{"compound": "trigonal W2Nb2Se5Te3", "space_group": "P3m1", "method": "rev-vdW-DF2", "atomic volume [Å^3/atom]": 23.0}
{"compound": "zinc-blende AlP", "method": "PBE", "atomic volume [Å^3/atom]": 20.9}
{"compound": "rock-salt ZnS", "space_group": "Fm-3m", "method": "PBEsol", "atomic volume [Å^3/atom]": 15.8, "lab value": "ZnS (4-layer polytype, P63mc): volume 19.81 Å³/atom (diffraction)"}
{"compound": "demicheleite-(Br) (BiSBr)", "system": "under biaxial strain of +1.5% in the (100) plane", "method": "PET-OMat-S+D3(BJ) (machine-learned potential)", "atomic volume [Å^3/atom]": 27.3, "lab value": "unstrained BiSBr (Pnma): volume 26.00 Å³/atom (diffraction)"}
{"compound": "C14 Laves phase ThMn2", "space_group": "P63/mmc", "method": "r2SCAN", "atomic volume [Å^3/atom]": 20.3}
{"compound": "monoclinic VMo2Ta3C6", "space_group": "Pm", "system": "under biaxial strain of -1.5% in the (100) plane", "method": "PBE", "atomic volume [Å^3/atom]": 10.4}
{"compound": "monoclinic Sn3Ge2Si", "space_group": "Cm", "system": "-1.2% strain applied along the [100] axis", "method": "PBEsol", "atomic volume [Å^3/atom]": 27.7}
{"compound": "tetragonal PbYPO", "space_group": "P4/mmm", "method": "PBE", "atomic volume [Å^3/atom]": 21.0}
{"compound": "monoclinic Mo5NbN6", "space_group": "C2/m", "system": "+1.5% strain applied along the [001] axis", "method": "PET-OMat-S (machine-learned potential)", "atomic volume [Å^3/atom]": 10.3}
{"compound": "trigonal Zn3HgS4", "space_group": "P3m1", "method": "Stillinger-Weber (force field)", "atomic volume [Å^3/atom]": 21.1}
{"compound": "trigonal WRuN2", "space_group": "P3m1", "method": "PBE", "atomic volume [Å^3/atom]": 11.6}
{"compound": "rhombohedral GaScMgO4", "space_group": "R3m", "system": "+3% strain applied along the [0001] axis", "method": "LDA", "atomic volume [Å^3/atom]": 11.2}
{"compound": "cubic CdCl2", "space_group": "Fm-3m", "method": "PBE+D3(BJ)", "atomic volume [Å^3/atom]": 23.0, "lab value": "CdCl2 (R-3m): volume 24.94 Å³/atom (diffraction)"}
{"compound": "GaAs", "space_group": "P63/mmc", "method": "SevenNet-0 (machine-learned potential)", "atomic volume [Å^3/atom]": 19.8, "lab value": "GaAs (F-43m): volume 22.59 Å³/atom (diffraction)"}
{"compound": "ZrVF6", "space_group": "Fm-3m", "method": "LDA", "atomic volume [Å^3/atom]": 15.8, "lab value": "volume 16.74 Å³/atom (diffraction)"}
{"compound": "hexagonal VFeN2Cl2", "space_group": "P-6m2", "method": "rev-vdW-DF2", "atomic volume [Å^3/atom]": 15.3}
{"compound": "PbSn4Se5", "space_group": "I4/mmm", "system": "+1.6% biaxial strain in the (001) plane", "method": "LAK", "atomic volume [Å^3/atom]": 31.3}
{"compound": "orthorhombic NiCo3Si8", "space_group": "Cmmm", "system": "-1% strain applied along the [100] axis", "method": "GFN1-xTB (tight binding)", "atomic volume [Å^3/atom]": 13.9}
{"compound": "laffittite (HgAgAsS3)", "method": "PET-OMAD-S (machine-learned potential)", "atomic volume [Å^3/atom]": 21.5, "lab value": "volume 21.86 Å³/atom (diffraction)"}
{"compound": "tetragonal Zr2Ta2CN3", "space_group": "P4/mmm", "system": "8 GPa", "method": "r2SCAN", "atomic volume [Å^3/atom]": 11.2}
{"compound": "InGaO3", "space_group": "R3c", "system": "+1.6% biaxial strain in the (0001) plane", "method": "PET-MAD-S 1.6 (machine-learned potential)", "atomic volume [Å^3/atom]": 11.2, "lab value": "unstrained InGaO3 (P63/mmc): volume 11.42 Å³/atom (diffraction)"}
{"compound": "WMo3S6Te2", "space_group": "Imm2", "system": "-3% biaxial strain in the (010) plane", "method": "r²SCAN+D3(BJ)", "atomic volume [Å^3/atom]": 19.1}
{"compound": "hexagonal CoRh", "space_group": "P-6m2", "system": "under biaxial strain of +1.5% in the (11-20) plane", "method": "MACE-MPA-0 (machine-learned potential)", "atomic volume [Å^3/atom]": 13.2}
{"compound": "RuRhAl2", "space_group": "Pm", "method": "r2SCAN", "atomic volume [Å^3/atom]": 13.2}
{"compound": "monoclinic VW3O8", "space_group": "C2/m", "method": "PBEsol", "atomic volume [Å^3/atom]": 10.7}
{"compound": "tetragonal LiBSiO4", "space_group": "I-4", "method": "SevenNet-l3i5+D3(BJ) (machine-learned potential)", "atomic volume [Å^3/atom]": 9.5, "lab value": "volume 9.29 Å³/atom (diffraction)"}
{"compound": "AlB3P4", "space_group": "P-43m", "method": "MACE-MPA-0 (machine-learned potential)", "atomic volume [Å^3/atom]": 13.3}
{"compound": "tetragonal TiZrHf2O8", "space_group": "P-42m", "method": "PBE", "atomic volume [Å^3/atom]": 10.9}
{"compound": "TiC2O6", "space_group": "C222", "method": "PW91", "atomic volume [Å^3/atom]": 11.7}
{"compound": "orthorhombic AlIn6As4Sb3", "space_group": "Imm2", "system": "under biaxial strain of -1% in the (001) plane", "method": "LDA", "atomic volume [Å^3/atom]": 29.1}
{"compound": "orthorhombic Cu4Au3", "space_group": "Imm2", "system": "under biaxial strain of -2% in the (001) plane", "method": "PET-OMAD-S (machine-learned potential)", "atomic volume [Å^3/atom]": 13.7}
{"compound": "tetragonal SnFe2SrO6", "space_group": "P4/mmm", "method": "MACE-MPA-0 (machine-learned potential)", "atomic volume [Å^3/atom]": 12.0}